First-principles data

According to HSE06+D3, AuC4N3 (Ima2) has a calculated band gap of 4.5 eV.

At the PET-MAD-S 1.6+D3(BJ) (machine-learned potential) level, LuHBrI (P63mc) shows an average volume per atom of 23 A^3/atom.

At the HSE06 level, CaZr2Ag2 (I4/mmm) (keeping the CaZr2Pt2 lattice) shows a D(E) averaged from about 0.2 eV below to about 0.2 eV above EF of 1.109 states/eV per atom.

According to PBEsol, Sr2PtGe (Amm2) (remark: without LO-TO splitting) has a top zone-centre optical mode of 219 1/cm.

At the PET-OMat-S (machine-learned potential) level, TiAgAu (I4mm) shows a formation energy from the elements of -0.2 eV per atom.

At the PBEsol level, TiIr2Zn (P4/mmm) shows a formation energy from the elements of -0.6 eV per atom.

At the r2SCAN+SOC level, TiNbC2 (P-6m2) shows a formation energy from the elements of -0.7 eV per atom.

At the EV93 level, ordered Na0.8Li0.2I (R-3m) shows a calculated band gap of 4.6 eV.

At the HSE06 level, WAs2 (C2/m) ([010] axis strained uniaxially by +1%) shows a lowest q = 0 optical phonon frequency ν_opt (minus sign if imaginary) of 123.3 1/cm.

According to HSE06, PbCd2SeTe2 (Cm) has a calculated band gap of 1.9 eV.

According to HSE03, Cu3AsSe4 (I-42m) has an average volume per atom of 22 A^3/atom.

At the PBEsol+DMFT level, MnSbO2I (P21/m) (remark: not the ground state) shows a largest persistent d-electron local moment in the paramagnet of 4.836 μB and a largest instantaneous d-electron local moment of 4.852 μB.

According to LDA, CsNa2LaCl6 (R3) has an average volume per atom of 28 A^3/atom.

At the LDA level, ScZrRuPt (F-43m) shows a D(E) averaged from about 0.2 eV below to about 0.2 eV above EF of 0.721 states/eV per atom and a Fermi velocity averaged over the Fermi surface of 4.465 10⁵ m/s.

At the PBEsol level, CsAg2ScP2O8 (P-3m1) (remark: doubtful) shows a hole eff. mass (directional harmonic avg.) of 4.516 m_0.

At the LDA level, hexagonal Fe3Sn (under +5.4% shear between [11-20] and [0001]) shows a D(E) averaged from about 0.2 eV below to about 0.2 eV above EF of 0.787 states/eV per atom, a spin polarization near EF of -14.73 % and a highest spin magnetic moment among all atomic sites of 2.236 μB. In the lab, unstrained Fe3Sn (P63/mmc) shows an ordered moment of 2.2 μB (for Fe, saturation magnetisation).

At the HSE06 level, K2SrMgBi2 (P-4m2) (remark: without LO-TO splitting) shows a top zone-centre optical mode of 182 1/cm.

At the r2SCAN level, Ta3CN2 (Amm2) shows a formation energy from the elements of -1.0 eV per atom.

At the PET-OMAD-S (machine-learned potential) level, IrPtSi (F-43m) (remark: without LO-TO splitting) shows a top zone-centre optical mode of 368 1/cm.

According to PBEsol, MoMnFeAl (P4mm) (+3.6% biaxial strain in the (100) plane) has a lowest q = 0 optical phonon frequency ν_opt (minus sign if imaginary) of 79.86 1/cm.

At the HISS level, AuIn3As2Te2 (P-4m2) (under an applied pressure of 4 GPa) shows an average volume per atom of 28 A^3/atom.

According to r2SCAN, AgLiHgSiTe4 (I-4) has an average volume per atom of 31 A^3/atom.

According to HSE06, PbSnSSe (R3m) (+0.8% uniaxial strain along [1-100]) has a calculated Eg^dir of 0.392 eV.

According to HSE06, ZrSi2C3 (Imm2) has an average volume per atom of 12 A^3/atom.

According to WC, half-Heusler YNiBi (F-43m) (under an applied pressure of 2 GPa) (remark: doubtful: the gap is so narrow that the bands may be inverted) has a me* of 0.70 m_0.

According to HISS, Na2CaMgAs2 (P-4m2) has a me* of 0.17 m_0.

At the mBEEF level, La2RhPd (P4/mmm) (remark: doubtful) shows a Fermi velocity averaged over the Fermi surface of 5.333 10⁵ m/s.

According to PET-MAD-S 1.6 (machine-learned potential), CdZn2SeTe2 (P3m1) has an arithmetic mean of the Voigt and Reuss shear moduli of 19.65 GPa, a Hill-averaged Young's modulus of 51.51 GPa, a second-order elastic constant C11 of 72.81 GPa, a second-order elastic constant C12 of 28.77 GPa, a second-order elastic constant C13 of 29.78 GPa and a second-order elastic constant C33 of 87.53 GPa.

According to optB86b-vdW, WRu2Ni (P4/mmm) has a D(E) averaged from about 0.2 eV below to about 0.2 eV above EF of 0.625 states/eV per atom, a Fermi velocity averaged over the Fermi surface of 4.456 10⁵ m/s, an arithmetic mean of the Voigt and Reuss shear moduli of 154.3 GPa, a Hill-averaged Young's modulus of 396.3 GPa, a second-order elastic constant C11 of 464.7 GPa and a second-order elastic constant C12 of 191.5 GPa.

According to r2SCAN, YSF (P63mc) has an average volume per atom of 19 A^3/atom. Experiment gives YSF (P63/mmc) a volume of 19.88 Å³/atom (diffraction).

At the LDA level, W2Al (I4/mcm) shows a formation energy from the elements of 0.2 eV per atom.

According to N12, ordered CsVTe0.5S0.5Se2 (P1) (remark: doubtful: it relaxed to a cell whose proportions differ from the given one's by over 8%) has a formation energy from the elements of -0.7 eV per atom.